Simulation summary

Stillinger-Weber (force field) run on CdHgZnTe₃ in Cm, #8 finished: volume = 31.9 Å³ per atom
GFN1-xTB (tight binding) run on SiGe7 in P-43m finished: bulk modulus B = 71 GPa
rev-vdW-DF2 run on beta-gallium selenide, freestanding sheet, thickness of 2 layers finished: theoretical VBM–CBM gap = 1.42 eV [measured: GaSe (P63/mmc): band gap = 3.5 eV (film, doped, 1 layer, 77 K, scanning tunnelling spectroscopy)]
PBE run on CaMg2Sb2 in P-3m1, (10-11) surface, 10.6 Å film finished: E_vac − E_CBM = 3.85 eV
WC run on NiRu(112̄0) surface in R3̄m, #166, 6.6 Å thin film finished: mean density of states in a window of roughly ±0.2 eV centred on E_F = 1.736 states/eV per atom
MACE-MPA-0+D3(BJ) (machine-learned potential) run on wurtzite ZnTe in P63mc, Cl substituting for Te, 1 in 18 finished: substitutional energy = -0.75 eV
LDA run on 1T-hafnium disulfide, freestanding sheet, 1L finished: E_vac − E_CBM = 5.50 eV
PBE run on Zr₂N₂O in P2₁/m, #11 finished: lattice parameter along the a axis = 4.322 Å, b-axis lattice constant = 3.478 Å, c = 8.751 Å
WC run on Ti (titanium) in Fm3̄m, #225, (110) surface plane, 14.3 Å thin film finished: specific surface energy = 2.22 J m-2 [measured: Ti (P63/mmc): mean surface energy = 1.7 J/m²]
LDA run on Ta in Im-3m, (111) surface, 4.7 Å film finished: mean density of states in a window of roughly ±0.2 eV centred on E_F = 0.966 states/eV per atom
LDA run on WSSe in P6̄m2, #187 finished: volume = 18.3 Å³ per atom
r²SCAN run on NbPbS2 in P63/mmc finished: lattice parameter along the a axis = 3.380 Å, c = 17.81 Å
PBEsol run on Ge₇Si₃ in Imm2, #44 finished: theoretical VBM–CBM gap = 0.39 eV
PBEsol run on TiNiGe(100) surface in Pnma, #62, 9.3 Å thin film finished: E_vac − E_F = 2.97 eV
rev-vdW-DF2 run on Sn₃PtSe₈ in C2/m, #12, freestanding sheet, 1L finished: VBM depth below vacuum = 5.96 eV
PBEsol run on GaB₂N₃(100) surface in Imm2, #44, 5.4 Å thin film finished: theoretical lowest direct band-gap energy E_dir = 2.624 eV
r²SCAN run on YSc₂N₃(001) surface in Cmcm, #63, 4.7 Å thin film finished: VBM depth below vacuum = 3.20 eV
PBEsol+D3(BJ) run on Sn₂S₃Te in P2₁/m, #11 finished: volume = 23.1 Å³ per atom
r²SCAN run on Li₄MgHg₃ in Im3̄m, #229 finished: E_f = -0.30 eV/atom
r²SCAN run on InGa₃Al₂N₆ in Pm, #6, Sc dopant on an Al site (Sc_Al) (site 2 of 2), on 1 of 4 sublattice sites finished: substitutional energy = -0.07 eV
SCAN run on HfTaNbC₃ in P3m1, #156, Sc dopant on a Ta site (Sc_Ta), on 1 of 4 sublattice sites finished: mean density of states in a window of roughly ±0.4 eV centred on E_F = 0.242 states/eV per atom
r²SCAN run on La₂B₄O₈BrCl in P1, #1 finished: volume = 13.8 Å³ per atom
PBEsol run on NiIn₂(101) surface in I4/mcm, #140, 10.5 Å thin film finished: E_vac − E_F = 4.08 eV
PBEsol run on PtNiGeSi in Pmn2₁, #31 finished: volume = 14.1 Å³ per atom